Task: estimate the r2SCAN meta-GGA result for the (110) surface of Ta3MnRu2 in P4/mmm (8.6 Å film).
Answer: electronic density of states near the Fermi level (within about 0.2 eV) 0.693 states/eV per atom

Task: estimate the rVV10 result for a 2D sheet of TeSe<sub>2</sub> in C2 (thickness 1 layer) (remark: doubtful).
Answer: harmonic average of the effective mass of holes over crystal directions 0.722 m_0

Q: What does r²SCAN+SOC give for neutral antisite Ta on the W sublattice in Ta<sub>3</sub>W<sub>2</sub>N<sub>5</sub> in P-6m2 (supercell size: 40 atoms) (remark: doubtful: the cell isn't fully relaxed)?
A: The electronic density of states near the Fermi level (within about 0.4 eV) is 0.310 states/eV per atom.

Q: What does DD-r²SCANH give for P substituting for O (site 4 of 4) in La<sub>3</sub>InO<sub>6</sub> in Cmc2<sub>1</sub> (substitution level 1/24)?
A: The calculated width of the largest electronic gap close to E<sub>F</sub> is 2.705 eV, the calculated energy gap between occupied and unoccupied states is 2.705 eV, the cell spin magnetic moment is 1 μB and the largest atomic spin magnetic moment is 0.529 μB.

Task: estimate the DFT-LDA result for the (100) CoCu<sub>4</sub>Al<sub>5</sub> surface in C2/m (20.0 Å thick film).
Answer: E<sub>vac</sub> − E<sub>F</sub> 4.1 eV

Q: What does r2SCAN meta-GGA give for the (100) Mn<sub>2</sub>Ga<sub>5</sub> surface in P4/mbm (4.3 Å thick film)?
A: The E<sub>vac</sub> − E<sub>F</sub> is 4.2 eV.

Task: estimate the MACE-MPA-0 (machine-learned potential) result for the (100) surface of BaMg3Ga2 in C2/m (7.7 Å film).
Answer: surface energy 0.5 J/m²

Task: estimate the GGA-PBEsol result for a neutral Al-site vacancy (site 1 of 2) in In<sub>5</sub>GaAl<sub>2</sub>As<sub>8</sub> in Pm (supercell size: 32 atoms) (remark: doubtful: the moment doesn't fit the electron count, so bands are partly filled on this k-mesh).
Answer: calculated energy gap between occupied and unoccupied states 0.000 eV

Q: What does LAK give for a neutral B interstitial in PbBAsO5 in P31 (24-atom cell)?
A: The cell spin magnetic moment is 1 μB and the largest atomic spin magnetic moment is 0.292 μB.

Task: estimate the SevenNet-l3i5 (machine-learned potential) result for alpha-PbO2-type GeO2 in Pbcn.
Answer: atomic volume 10 Å³/atom
In the lab, GeO2 (P42/mnm) shows a volume of 9.26 Å³/atom (diffraction).

Q: What does r²SCAN+SOC give for the (10-11) Ti<sub>2</sub>Se<sub>3</sub> surface in R-3c (7.8 Å thick film)?
A: The ionization energy is 4.9 eV.

Task: estimate the SCAN result for CdAg<sub>11</sub>Al<sub>20</sub> in I-4m2.
Answer: electronic density of states near the Fermi level (within about 0.4 eV) 0.360 states/eV per atom

Task: estimate the HSE06 hybrid DFT result for the (100) FeSO<sub>4</sub> surface in Pmn2<sub>1</sub> (5.9 Å thick film) (remark: not the ground state).
Answer: E<sub>vac</sub> − E<sub>CBM</sub> 3.0 eV

Task: estimate the HSE06 hybrid DFT result for a neutral vanadium-site vacancy in MgVSiO<sub>5</sub> in Cc (pure-element reservoirs, 32-atom supercell) (remark: doubtful: it includes the strain energy of another functional's geometry).
Answer: energy of formation 11.2 eV

Q: What does PET-OMAD-S (machine-learned potential) give for a neutral interstitial B atom in V<sub>6</sub>IrAu in Pm-3 (pure-element reservoirs, 32-atom supercell)?
A: The energy of formation is 1.7 eV.

Task: estimate the SevenNet-0+D3(BJ) (machine-learned potential) result for a 2D sheet of LaTlI in P-3m1 (2-layer slab).
Answer: cleavage energy E<sub>cl</sub> 0.2 J/m²